Simulation summary

crystal, space group, system, method, result
Au1 Li2 Sn1, F-43m, pH: 7, "a Pourbaix diagram (r²SCAN, with tabulated energies of ions and oxides)", "Pourbaix decomposition energy at pH 7 and 1.23 V 2.89 eV/atom; dissolved plus gaseous atom fraction on an O- and H-free basis (pH = 7, E = 1.23 V) 50 %; volume ratio of oxygen-containing solid products to the parent phase at pH 7 and 1.23 V 0.5"
Cs1 H1 S3, P2_1, -, DFT-r2SCAN, electronic contribution to the dielectric constant from r2SCAN 3.56
ordered Cd0.5Zn0.5Se0.5S0.5, R3m, -, DFT-r2SCAN, ΔE_f -0.79 eV/atom
Al1 B3 Sc1, Cmcm, -, DFT-r2SCAN, ΔE_f -0.59 eV/atom
Al2 Si3 Sr2 (10-1), C2/m, -, DFT-r2SCAN, E_vac − E_F 3.31 eV
Mo2 V1 W2 (510), C2/m, -, DFT-r2SCAN, E_vac − E_F 4.67 eV
ordered AgGaTe0.5S1.5, C2, -, "AMSET without the carriers' screening of phonons (r²SCAN's bands fitted to HSE06's, with spin-orbit coupling)", "ratio of POP to total scattering rate for holes in the pristine crystal at T = 600 K 90 %; p-type power factor anisotropy at 600 K (AMSET, best-axis peak over worst-axis value at the same doping) 1.3; peak thermoelectric power factor (PF) for holes along the most favorable axis calculated with AMSET at 600 K 5.7 μW/(cm K²); σ (p = 10¹⁹ cm⁻³, 600 K, AMSET) 6 S/cm; hole mobility at p = 10¹⁹ cm⁻³ and 600 K (AMSET) 4 cm²/(V s)"
RhTh3Te2, C2/m, -, "Meep, on r²SCAN+rVV10", 365 nm extinction ratio as a wire-grid polarizer 29.6 dB; 365 nm transmittance as a wire-grid polarizer 65 %
ordered In0.25Al0.75N, Cm, -, DFT-HSE06, theoretical minimum direct band gap 3.57 eV; crystallographic density D_x 4.52 g/cm³; signed distance to the hull of all other phases (positive above) 102 meV atom⁻¹
L12 Ni3Ge, -, -, "PBEsol, from the Fermi surface", average plasma frequency ω_p 1.78 eV
ordered Hg0.8Cd0.2Se, I-4m2, -, r²SCAN+rVV10, crystallographic density D_x 7.53 g/cm³; signed distance to the hull of all other phases (positive above) 22 meV atom⁻¹; crystal binding energy relative to isolated atoms 2.11 eV/atom; N(E_F) 0.00 per eV per atom
Ge1 Mg1 Na2 Te4, I-42m, -, r²SCAN+rVV10, crystallographic density D_x 4.63 g/cm³; signed distance to the hull of all other phases (positive above) 33 meV atom⁻¹; crystal binding energy relative to isolated atoms 2.99 eV/atom
Cd1 Gd1 Sn1 (30-32), P-62m, -, DFT-r2SCAN, E_vac − E_F 3.74 eV
Ge5Te4Se, I4/mmm, -, r²SCAN+rVV10, crystallographic density D_x 6.24 g/cm³; signed distance to the hull of all other phases (positive above) 70 meV atom⁻¹; crystal binding energy relative to isolated atoms 3.34 eV/atom
Hf1 Mo1 Re2, Fm-3m, -, DFT-r2SCAN, current spin polarization (I_maj − I_min)/(I_maj + I_min) 0.00 %; lowest plasma frequency ω_p along any direction 3.56 eV; ω_p (maximum over directions) 3.56 eV; ρλ 23.3 10⁻¹⁶ Ω m²; resistivity–mean free path product along the most favorable axis 23.3 10⁻¹⁶ Ω m²; ρλ along the worst axis 23.3 10⁻¹⁶ Ω m²
β-BiFeO3, Pnma, -, r²SCAN+U, elastic shear modulus 76 GPa; Young's modulus of elasticity 200 GPa